compound, symmetry, system, method, remark, result, expt.
CaYS2, #12, -, DFT-r2SCAN, -, a-axis length 6.811 Å; lattice constant b 3.934 Å; cell parameter along the c axis 6.914 Å; density 3.666 g/cm3; mean distance to the closest neighbouring atom 2.788 Å; mean separation ⟨d⟩ between calcium and its 6 closest neighbors 2.814 Å, -
Ga5P2Sb3, Imm2, -, DFT-r2SCAN, -, calculated minimum direct band gap 0.474 eV, "GaP0.40Sb0.60 (alloy, zinc blende, F-43m): band gap 1.04 eV (film, 300 K, spectroscopic ellipsometry)"
Ag3CuIn8, P422, -, N12, -, N(E) within ~0.4 eV of EF 0.385 states/eV per atom, -
Ti2C, I41/amd, "P substituting for C, 1 in 8", DFT-HSE06, -, substitutional energy 0.93 eV, -
CdSn2S3, #44, "isolated sheet, 1 layer", DFT (LDA), -, calculated VBM–CBM gap 1.00 eV, -
LiO, Pnma, "(110) surface, 7.9 Å film", HSE12s, -, E_vac − E_CBM 1.42 eV, -
InB4Sb5, #8, -, DFT-r2SCAN, -, a-axis length 6.724 Å; lattice constant b 19.64 Å; cell parameter along the c axis 3.835 Å, -
KZnSb, #187, -, WC, -, calculated max. energy gap near EF 0.392 eV; calculated E_LUMO − E_HOMO 0.392 eV, -
CdZn6Se7, #160, "neutral oxygen interstitial (O_{i}), 42-atom cell, from the pure elements", r2SCAN+D3(BJ)-ATM, doubtful: it includes the strain energy of another functional's geometry, formation energy 0.03 eV, -
LaFeF6, Fm-3m, -, PBEsol+DMFT, doubtful: the result may have an error that comes from the set-up or the analysis, calculated VBM–CBM gap 0.00 eV, -
MgPt3Ga3, #148, -, PET-OMAD-S (machine-learned potential), -, bulk modulus B0 140 GPa, -
Co3Pt5, #123, "(110) facet, 3.8 Å film", DFT-r2SCAN, -, work function φ 5.33 eV, -
CdHg2SeTe2, #119, "neutral tellurium vacancy (V_{Te}), 30-atom cell", DFT-PBEsol, -, calculated max. energy gap near EF 0.412 eV; calculated E_LUMO − E_HOMO 0.412 eV, -
Sc5Ag4Zn, #123, -, DFT-PBEsol, -, N(E) within ~0.2 eV of EF 0.830 states/eV per atom, -
FeIr2Rh, #25, "(110) facet, 4.3 Å film", optB88-vdW, not the ground state, N(E) within ~0.2 eV of EF 1.336 states/eV per atom; spin polarization near the Fermi level 4.25 %; highest spin magnetic moment among all atomic sites 2.801 μB, -
RbAmCO5, P63/mmc, "neutral O vacancy (3-fold site), 48-atom cell, from the pure elements", DFT-r2SCAN, doubtful: it includes the strain energy of another functional's geometry, formation energy 4.52 eV, -
Nb2CSTe, #156, "isolated sheet, 2 layers", DFT (LDA), doubtful, work function φ 6.02 eV, -
NaIn2GaI4, #10, "neutral iodine on the sodium site (I_{Na}), 32-atom cell", DFT-PBEsol, doubtful, calculated max. energy gap near EF 0.827 eV, -
Al4Ti2C5, #166, "neutral titanium vacancy (V_{Ti}), 33-atom cell", OFR2, -, N(E) within ~0.4 eV of EF 0.326 states/eV per atom, -
Ba2MgAu4Si3, #115, "arsenic-for-silicon substitution (As_{Si}) (4-fold site), 1 in 12", SOGGA, -, N(E) within ~0.4 eV of EF 0.434 states/eV per atom, -
Pt4Cu5, #139, "(100) facet, 7.9 Å film", PET-OMat-S (machine-learned potential), -, E_surf 1.86 J/m², -
Mg2IrSi2, #127, -, DFT-PBEsol, -, N(E) within ~0.4 eV of EF 0.182 states/eV per atom, -
LaAgZn2, #62, "(001) facet, 10.2 Å film", DFT-PBEsol, -, work function φ 2.76 eV, -
Sr2AgBi, #225, -, MACE-MPA-0 (machine-learned potential), -, bulk modulus B0 24 GPa, -